Calculated properties

Ni2Al (Cmc2_1, no. 36), at 5 GPa / r2SCAN+rVV10 / calculated bandgap energy 0.0 eV
HfZr3SSe7 (P3m1) / r2SCAN+rVV10 / calculated bandgap energy 0.6 eV
Al3B4N7 (R3m, no. 160), at 10 GPa / sX-LDA / calculated bandgap energy 4.1 eV
ScGaAl2N4 (Cmmm, no. 65) / HSE06 / calculated bandgap energy 3.5 eV
Zr2TiCu (P4/mmm, no. 123), +1% biaxial strain in the (100) plane / PBEsol+DMFT / calculated bandgap energy 0.0 eV
Tl2ZrCl4IBr (Cm, no. 8), +4.5% biaxial strain in the (001) plane, other dimensions held / DD-r2SCANH / calculated bandgap energy 4.7 eV
La3Y3Hg3Mg2Al (Imm2, no. 44) / HSEsol / calculated bandgap energy 0.0 eV
GeO2 (C2) / DD-r2SCANH / calculated bandgap energy 8.1 eV [measured: GeO2 (rutile, P42/mnm): band gap 4.68 eV (10 K, optical absorption)]
Al5PSb4 (I-4, no. 82), +1.2% biaxial strain in the (001) plane / HSE06 / calculated bandgap energy 1.7 eV
LaRhH6 (R-3m, no. 166) / HSE06 / calculated bandgap energy 2.7 eV
ZnSnBi2 (I-42d, no. 122), +0.75% uniaxial strain along [001] / r2SCAN+SOC / calculated bandgap energy 0.0 eV
K6OTe2 (P-3m1, no. 164) / HSE06 / calculated bandgap energy 2.6 eV
Pb2SiGe3 (Cm, no. 8), at 2 GPa / PBEsol / calculated bandgap energy 0.0 eV
Ba2BO3Br (P321, no. 150) / r2SCAN / calculated bandgap energy 3.2 eV
WTaAl2 (Cmmm, no. 65) / LDA / calculated bandgap energy 0.0 eV
SnSi3S8 (P-4) / HSE06 / calculated bandgap energy 3.6 eV